Simulation summary

1. Ta₂Ag₂C (space group R-3m): DFT (r2SCAN) formation enthalpy -0.2 eV/atom
2. SrCu₃O₄ (space group Cmmm): DFT (PBEsol) B_0 94 GPa
3. Pb₄CuSe₂Te₃ (space group I4mm): DFT (r2SCAN) mean atomic volume 30 Å³/atom
4. Sr₂Zn₄GeSi₃ (space group P-4m2), -1% (001) biaxial strain: OFR2 theoretical energy band gap 0.0 eV
5. Ba₂IrHgN (space group P4/mmm): DFT (LDA) min. optical phonon freq. at Γ (imag. as negative) 16.42 cm^-1
6. KAuCdTe2 (space group P2/c): DFT (r2SCAN) mean distance between the tellurium site and the 3 closest atoms 2.800 Å
7. HfTiZr2Ta4Ge4 (space group P4mm): optB88-vdW average DOS within approximately ±0.4 eV of the Fermi level 0.546 states/eV per atom
8. BaSi2 (space group P4332), +0.75% biaxial strain in the (001) plane: SevenNet-0 (machine-learned potential) mean atomic volume 26 Å³/atom; vs measured: unstrained BaSi2 (P-3m1): volume = 25.20 Å³/atom (diffraction)
9. KO (space group Cmce), +1.5% uniaxial strain along [100], other dimensions held: DFT (LDA) m_h* (harmonic average over directions) 3.485 m0, total energy per atom referenced to zero strain 1.018 meV/atom, uniaxial stress σ (positive in tension) 1.250 GPa
10. SnPt₄S₇Se₃ (space group P3m1): r2SCAN+D3(BJ) lattice parameter a 3.621 Å, length of lattice vector c 26.55 Å, density 7.492 g cm⁻³, mean nearest-neighbour (NN) spacing 2.454 Å, minimum first-shell distance around Se 2.481 Å, longest Se–X distance (X = first-shell neighbor) 2.651 Å
11. Zn2MoO4 (space group C2/c): DFT (PBEsol) (remark: doubtful: the cell may not be fully relaxed) m_h* (harmonic average over directions) 0.308 m0
12. MgCo₄Zn₃ (space group P4/mmm): DFT (r2SCAN) lattice parameter a 3.595 Å, length of lattice vector c 7.783 Å, density 7.529 g cm⁻³, mean nearest-neighbour (NN) spacing 2.542 Å
13. Ge₂Bi₂Se₅, sheet, -0.5% equibiaxial in-plane strain: DFT (r2SCAN) conduction band minimum below the vacuum level 4.7 eV
14. NiPtAl₁₂ (space group P-1): DFT (r2SCAN) average DOS within approximately ±0.4 eV of the Fermi level 0.340 states/eV per atom
15. K₂TeBrCl₅ (space group I4mm), -1.2% uniaxial strain parallel to [100]: hybrid DFT (HSE06) theoretical minimum direct band gap 3.406 eV, total energy per atom referenced to zero strain 0.103 meV/atom, uniaxial stress σ (positive in tension) -0.218 GPa
16. PdTe6Br2 (space group P-1): rev-vdW-DF2 mean atomic volume 30 Å³/atom
17. PtNiGe₂ (space group Pm), -1.2% (100) biaxial strain: DFT (r2SCAN) lattice parameter a 6.093 Å, b lattice parameter 3.538 Å, length of lattice vector c 10.96 Å, density 11.22 g cm⁻³, mean nearest-neighbour (NN) spacing 2.402 Å, minimum first-shell distance around Ge 2.358 Å
18. ScPtAg₂ (space group P4/mmm): r2SCAN-L formation enthalpy -0.4 eV/atom
19. LiScPdGe (space group P-43m), -1% (111) biaxial strain: DFT (r2SCAN) mean atomic volume 16 Å³/atom
20. C₆H₁₆ClIN₂Zn (space group C2/c), at 2 GPa: HSE06+D3(BJ) theoretical energy band gap 6.1 eV
21. Fe3CuSi4 (space group R3): hybrid DFT (HSE06) net spin moment 0.4 μ_B/atom
22. Cs₃NaSe₄ (space group Immm), lattice parameters set to Cs₃NaTe₄ values: AM05 electron band mass 0.55 m0
23. LiIn₅S₄Se₄ (space group P-42m), -2% uniaxial strain parallel to [110]: PET-OMAD-S (machine-learned potential) total energy per atom referenced to zero strain 1.869 meV/atom, uniaxial stress σ (positive in tension) -1.177 GPa
24. iodine pentafluoride (IF₅) (space group Cmc2₁): PET-OMAD-S+D3(BJ) (machine-learned potential) mean atomic volume 17 Å³/atom; vs measured: IF5 (C2/c): volume = 15.91 Å³/atom (diffraction)